First-principles data

formula, symmetry, case, functional, result, experiment
monoclinic ZnCoVTi2Si, "Pc, No. 7", -, DFT (r2SCAN), ρ_calc 6.06 g/cm^3; decomposition energy ΔE_d (compound minus competing phases) 90 meV/atom; cohesive energy of the solid 4.60 eV atom⁻¹; Fermi-level density of states 0.65 per eV per atom, -
orthorhombic In2PbS4, "Cmcm, No. 63", -, DFT (r2SCAN), average volume per atom 22.7 A^3/atom, In2PbS4 (Pnma): volume = 22.13 Å³/atom (diffraction)
hexagonal Sn3Sc2Ba, "P6/mmm, No. 191", -, DFT (r2SCAN), ρ_calc 5.62 g/cm^3; decomposition energy ΔE_d (compound minus competing phases) 242 meV/atom; cohesive energy of the solid 3.82 eV atom⁻¹; Fermi-level density of states 0.55 per eV per atom, -
orthorhombic Re2CaSrO6, "Pmc21, No. 26", -, hybrid DFT (HSE06), computed E_g 2.60 eV, -
trigonal IrScFe2O6, "P-3m1, No. 164", -, hybrid DFT (HSE06), computed minimum direct band gap 1.27 eV, -
LaFe5P3, Pnma, -, DFT (r2SCAN), magnetization M 0.00 μB per atom, -
monoclinic KCN, "C2/m, No. 12", -, DFT (r2SCAN), formation energy per atom -0.36 eV atom⁻¹, KCN (Fm-3m): formation enthalpy = -112.5 kJ/mol (298 K)
triclinic AgSbO3, "P-1, No. 2", -, DFT (r2SCAN), average volume per atom 13.9 A^3/atom, "AgSbO3 (Fd-3m): volume = 13.44 Å³/atom (298 K, diffraction)"
cubic Al2CoMn, "Fm-3m, No. 225", treated as non-magnetic, DFT (r2SCAN), formation energy per atom -0.15 eV atom⁻¹, -
orthorhombic FeNiCuS4, "Imma, No. 74", -, r2SCAN+rVV10, largest atomic magnetic moment 3.02 μ_B; volume magnetization μ_0M 0.15 T; abs(P(E_F)) 16 %; energetic preference for ferromagnetism over the lowest-lying alternative ordering 75.8 meV per magnetic atom, -
Sr7Tc8O24, P-4m2, -, DFT (r2SCAN), bulk elastic modulus 187 GPa, -
triclinic In3ScO6, "P1, No. 1", -, DFT (r2SCAN), average volume per atom 12.8 A^3/atom, -